DFT results

Calculations on monoclinic Li8PbCd3Sn4S15 [Pm, monoclinic] with r²SCAN yield a net spin moment of 0.00 Bohr magnetons per atom.
Calculations on trigonal YF3 [P-3c1, trigonal] with r²SCAN yield a Wulff shape elongation of 1, a flatness of the Wulff polyhedron of 1.05, a Wulff area fraction of the main facet family of 46 %, a mean specific surface energy of the Wulff polyhedron of 0.70 J m⁻², a formation energy of a 5 nm nanoparticle of -4.392 eV atom⁻¹ and a Wulff crystal sphericity of 0.91.
With HSE06, we obtain for trigonal Sc4As2S3 [P-3m1, trigonal] a calculated min. direct gap of 1.73 eV and a calculated band-gap energy (incl. SOC) of 0.62 eV.
With r²SCAN, we obtain for monoclinic Pb3Zr2TiO12 [Pc, monoclinic] an optical dielectric constant calculated with r2SCAN of 6.03.
With r²SCAN, we obtain for triclinic YBi7O12 [P1, triclinic] an atomic volume of 17.2 Å³ per atom.
Calculations on rhombohedral Ti2FeCo3 [R-3m, rhombohedral] with r²SCAN yield a volumetric mass density of 7.15 g cm⁻³, a decomposition energy ΔEd (compound minus competing phases) of 109 meV per atom, a cohesive energy of 4.94 eV atom⁻¹ and an electronic density of states at the Fermi level N(EF) of 0.94 per eV per atom.
With r²SCAN, we obtain for orthorhombic ZnAlAsS [Pmn2_1, orthorhombic] a net spin moment of 0.00 Bohr magnetons per atom.
Calculations on UHf3C4 [R-3m] with r²SCAN yield a ΔEf of -0.87 eV atom⁻¹.
With r²SCAN, we obtain for the (1 0 0) surface plane of orthorhombic YPtAu2 [Pmmn, orthorhombic] an E_surf of 1.10 J m⁻².
With r²SCAN, we obtain for the (10-10) surface plane of hexagonal TaGa3 [P6/mmm, hexagonal] an E_surf of 0.92 J m⁻².
With HSE06, we obtain for Ba3PON3 [P213] a calculated min. direct gap of 3.50 eV and a calculated band-gap energy (incl. SOC) of 3.47 eV.
Calculations on the (2 0 3) surface plane of monoclinic K15Sc7Ir8O30 [C2/m, monoclinic] with r²SCAN (remark: perhaps lowered by a distortion) yield an E_surf of 1.01 J m⁻².
Calculations on orthorhombic Ba3SnSi3Se [Cmce, orthorhombic] (treated as non-magnetic) with r2SCAN+rVV10 yield a volumetric mass density of 4.57 g cm⁻³ and a cohesive energy of 4.39 eV atom⁻¹.
With r2SCAN+U, we obtain for the (1 1 1) surface plane of tetragonal La2MnO4 [P4_2/ncm, tetragonal] an E_surf of 0.94 J m⁻².
Calculations on orthorhombic CaNiSi2 [Cmcm, orthorhombic] with r²SCAN yield a modulus of elasticity in shear of 59 GPa and an E-modulus of 148 GPa.
With RPBE, we obtain for the (100) surface of BiPtSe [P213] an Ead of C using RPBE of 4.12 eV, a CH3 adsorption energy (RPBE) of 0.84 eV and a relative adsorption energy Ead(C) − Ead(CH3) at the RPBE level of 3.27 eV.
With r²SCAN, we obtain for monoclinic GdMoN3 [C2/c, monoclinic] a ΔEf of -1.07 eV atom⁻¹.
In the lab, BaTi4O9 (Pmmn) shows a band gap of 3.7 eV and a density of 4.55 g/cm³ (298 K). Calculations on BaTi4O9 [Pmmn] with HSE06 yield a calculated min. direct gap of 4.74 eV, a calculated band-gap energy (incl. SOC) of 4.49 eV, a volumetric mass density of 4.53 g cm⁻³ and a decomposition energy ΔEd (compound minus competing phases) of 8 meV per atom.
Calculations on the (001) surface of Rh2ZnTe [P4/nmm] with RPBE (remark: on (001), next to Rh) yield a dissociative adsorption barrier of gas-phase H2 (RPBE) of 1.70 eV, a transition-state energy ETS for dissociative adsorption of H2 with the RPBE functional of 1.70 eV and a RPBE energy of H2 fragments coadsorbed on neighboring sites of 0.19 eV.
With r2SCAN+rVV10, we obtain for the (0 0 1) surface plane of orthorhombic Cs2GeCl4 [Pnma, orthorhombic] an E_surf of 0.19 J m⁻².
With r²SCAN, we obtain for the (0001) surface plane of hexagonal LiVO2 [P6_3/mmc, hexagonal] an E_surf of 1.40 J m⁻².
Experimentally, LiCuO (I4/mmm) has a volume of 11.50 Å³/atom (diffraction). With HSEsol, we obtain for LiCuO [I4/mmm] an atomic volume of 11.1 Å³ per atom.
Calculations on orthorhombic NbFeAl2 [Pbam, orthorhombic] with r²SCAN (remark: the magnetic order is undecided) yield a highest magnetic moment on any atom of 2.20 μ_B, a net magnetization of 0.00 T, an absolute DOS spin polarization at EF of 0.00 % and a magnetic energy difference ΔE = E_other − EFM (lowest-energy other order) of -2.2 meV per magnetic atom.
With r2SCAN+rVV10, we obtain for tetragonal K5AuSe2 [I4/mcm, tetragonal] a net spin moment of 0.00 Bohr magnetons per atom.
With r²SCAN, we obtain for tetragonal NaBa2La(CN2)4 [P422, tetragonal] a bulk modulus K of 65 GPa.
In experiments on ZnV2O6 (C2), the volume is 11.07 Å³/atom (diffraction). Calculations on orthorhombic ZnV2O6 [Cmce, orthorhombic] with r²SCAN yield an atomic volume of 12.8 Å³ per atom.
Calculations on rhombohedral ScAl3O6 [R3, rhombohedral] with TASK yield a calculated Eg^dir − Eg (TASK) of 0.15 eV.
Calculations on the (3 1 0) surface plane of orthorhombic Na2GeSe3 [Cmc2_1, orthorhombic] with r2SCAN+rVV10 yield an E_surf of 0.36 J m⁻².
Calculations on triclinic Ba11Hf5S23 [P-1, triclinic] with r2SCAN+rVV10 yield a net spin moment of 0.00 Bohr magnetons per atom.
With r²SCAN, we obtain for Cu7Si2 [Cmcm] a modulus of elasticity in shear of 54 GPa and an E-modulus of 147 GPa.
Calculations on rhombohedral Ba3V2O8 [R-3m, rhombohedral] with r²SCAN yield an electronic contribution to the dielectric constant of 3.68, a min. optical phonon freq. (Γ point) of 41 cm^-1 and a top of the phonon spectrum at Γ with the LO–TO correction applied of 935 cm^-1.
With HSEsol, we obtain for monoclinic AgCd26Se26At [Cm, monoclinic] a ΔEf of -0.69 eV atom⁻¹.